Simulation summary

Within r2SCAN, orthorhombic LaCoAl4 [Pmma] is found to have a density of electronic states g(E) within roughly 0.4 eV on either side of the Fermi level of 0.251 states/eV per atom. Hf2ZrGeO8 [Pmm2] was studied in PBE, where its heat of formation equals -2.89 eV per atom. Within r²SCAN+D3(BJ), rhombohedral Bi2Sb2S3Se3 [R3m] is found to have an atomic volume of 26.5 Å^3/atom. monoclinic Ba4Y2ScSbSe10 [Cm] was studied in PET-OMat-S (machine-learned potential), where its heat of formation equals -1.70 eV per atom. Within r²SCAN+rVV10, orthorhombic Ge3Zr2TiO9 [Amm2] is found to have a directionally averaged hole effective mass (harmonic mean) of 0.761 m_0. Within PBEsol, orthorhombic AlMo [Cmmm] (remark: doubtful) is found to have a mean magnitude of the group velocity on the Fermi surface of 6.559 10⁵ m/s. In the lab, SiC (P3m1) shows a volume of 10.34 Å³/atom (diffraction). Within r2SCAN, 21R-SiC [R3m] is found to have an atomic volume of 10.3 Å^3/atom. orthorhombic NbMo2TaS8 [Imm2] was studied in optB88-vdW, where its atomic volume equals 19.2 Å^3/atom. Within PBE, a two-dimensional structure of NbTe2 is found to have a work function of 5.03 eV. Within PBEsol, tetragonal BaSrIrO4 [I4mm] is found to have a density of electronic states g(E) within roughly 0.2 eV on either side of the Fermi level of 0.564 states/eV per atom and a spin polarisation in the vicinity of the Fermi level of -5.16 %. Experimentally, ZnO (wurtzite, P63mc) has a density of 5.7 g/cm³ (300 K). Within PBE, ZnO [P42/mmc] is found to have a cell length a of 3.025 angstrom, a lattice parameter c of 5.411 angstrom, a crystal density of 5.457 g/cm^3, a mean nearest-neighbour (NN) spacing of 2.029 angstrom and a d_min(Zn–any atom) of 2.029 angstrom. As measured, Si (Fd-3m) has a volume of 20.02 Å³/atom (298 K, diffraction). Within LAK, hexagonal Si [P63/mmc] is found to have an atomic volume of 13.4 Å^3/atom. rhombohedral SnSi6Ge7 [R3] was studied in PET-OMat-S (machine-learned potential), where its lowest Γ-point phonon frequency excluding acoustic modes (imaginary reported as negative) equals 85.08 1/cm. Zr2N2O [C2/m] was studied in PBE, where its crystal density equals 6.111 g/cm^3, its mean nearest-neighbour (NN) spacing equals 2.149 angstrom, its cell length a equals 13.75 angstrom, its lattice parameter b equals 3.306 angstrom, its lattice parameter c equals 8.257 angstrom and its conventional unit-cell parameter β equals 100.4 degrees. Within PBE+D3(BJ), PtSeTe [P3m1] (P3m1 order with 100% unlike pairs) is found to have a density of electronic states g(E) within roughly 0.4 eV on either side of the Fermi level of 0.316 states/eV per atom and an energy per atom referenced to the P-3m1-ordered phase with 50% unlike pairs of -11.98 meV atom⁻¹. When ScPb2NbO6 (alloy, Pm-3m) is measured, the band gap is 3.2 eV (optical absorption edge). orthorhombic ScPb2NbO6 [Pmm2] was studied in B3LYP, where its calculated band-gap energy equals 3.88 eV.